Calculated properties

When K₂N₄TaTc (P2₁, #4) is calculated with r2SCAN+rVV10, the transport spin polarization for the optimal current direction is 0.0 %, the maximal altermagnetic spin-splitting energy is 0.00 eV, the mean altermagnetic band splitting is 0.000 eV and the energy by which the lowest altermagnetic ordering is favored over its best non-AM competitor is -1.7 meV per magnetic atom.
When Au₄Dy₃Pr₂ (P6₃/mcm, #193) is calculated with r2SCAN, the shear modulus of elasticity is 11.6 GPa and the E-modulus is 32.8 GPa.
When N₂RuW (R3m, #160) is calculated with rev-vdW-DF2, the formation energy per atom is 0.1 eV per atom.
When B₆Mn₂Re (Cmcm, #63) is calculated with PBE, the K0 is 299 GPa.
When Ga₃Li₂Ni (P-3m1, #164) is calculated with r2SCAN, the formation energy per atom is -0.3 eV per atom.
We ran r2SCAN+D4 on SbNH3Cl7 (R3) and found that its atomic volume is 20 A^3/atom.
We ran r2SCAN+rVV10 on Cs2LiYBi2 (P42/nmc) and found that its total magnetic moment per atom is 0.0 μB per atom.
When AgBF₅ (P4/n, #85) is calculated with PBE, the atomic volume is 14 A^3/atom. Experimentally, it has a volume of 12.86 Å³/atom (diffraction).
We ran r2SCAN+rVV10 on F₉Ga₂Tl (P321, #150) and found that its atomic volume is 12 A^3/atom.
We ran r2SCAN on AuSiYb (P6₃/mmc, #194) and found that its crystal density is 10.55 g cm⁻³, its crystal binding energy relative to isolated atoms is 4.16 eV per atom and its density of states at the Fermi energy is 1.366 per eV per atom.
When Rb₃Sn₃SrTl (Cmc2₁, #36) is calculated with HSE06, the calculated Eg (direct) is 1.07 eV.
When AsCu₂Mg₂P (P2₁/m, #11) is calculated with r2SCAN, the total magnetic moment per atom is 0.0 μB per atom.
When O₂Os (Pnma, #62) is calculated with r2SCAN, the formation energy per atom is -0.9 eV per atom. In the lab, O2Os (P42/mnm) shows a formation enthalpy of -294.7 kJ/mol, or -1.018 eV/atom (298 K, Kubaschewski thermochemical tables).
We ran PBE+D3 on MgVO2 (C2/m) and found that its atomic volume is 9 A^3/atom.
We ran r2SCAN on BaAgF6 (P-1) and found that its largest local moment is 0.38 Bohr magnetons, its saturation magnetization is 0.00 T and its energy of the lowest non-ferromagnetic order relative to the ferromagnetic state is -4 meV per magnetic atom.
We ran r2SCAN+rVV10 on BiClH₂Na₆ (R3, #146) and found that its atomic volume is 21 A^3/atom.
We ran r2SCAN on BaCuAs (P-6m2) and found that its atomic volume is 25 A^3/atom.
We ran HSE06 on Ca₄MnO₅ (R-3m, #166) and found that its largest local moment is 4.34 Bohr magnetons, its saturation magnetization is 0.00 T and its energy of the lowest non-ferromagnetic order relative to the ferromagnetic state is -11 meV per magnetic atom.
When Cl₃CsSr (P4/mbm, #127) is calculated with r2SCAN+rVV10, the εp of occupied Cs states is -5.77 eV and the Cl p-band minimum minus Cs p-band maximum is 4.35 eV.
When ZnCl2 (I-42d) is calculated with r2SCAN+rVV10, the crystal density is 3.14 g cm⁻³ and the crystal binding energy relative to isolated atoms is 2.86 eV per atom. Experimentally, ZnCl2 (I-42d) has a density of 2.91 g/cm³ (α). Experimentally, ZnCl2 (phase not stated) has a cohesive energy of 2.73 eV per atom (heats of formation).
When BiSe2 (C2/m) is calculated with HSE06, the calculated band gap is 1.2 eV.
We ran r2SCAN on Cs₂Sn₂Te₃ (I2₁3, #199) and found that its total magnetic moment per atom is 0.0 μB per atom.
When YAuAl (Pnma) is calculated with r2SCAN, the crystal density is 8.35 g cm⁻³, the energy above the convex hull of competing phases is -60 meV/atom, the crystal binding energy relative to isolated atoms is 4.60 eV per atom and the density of states at the Fermi energy is 0.51 per eV per atom.
When Ba₈Mn₁₃O₄₀Pt₃ (P2/m, #10) is calculated with r2SCAN+U, the atomic volume is 13 A^3/atom.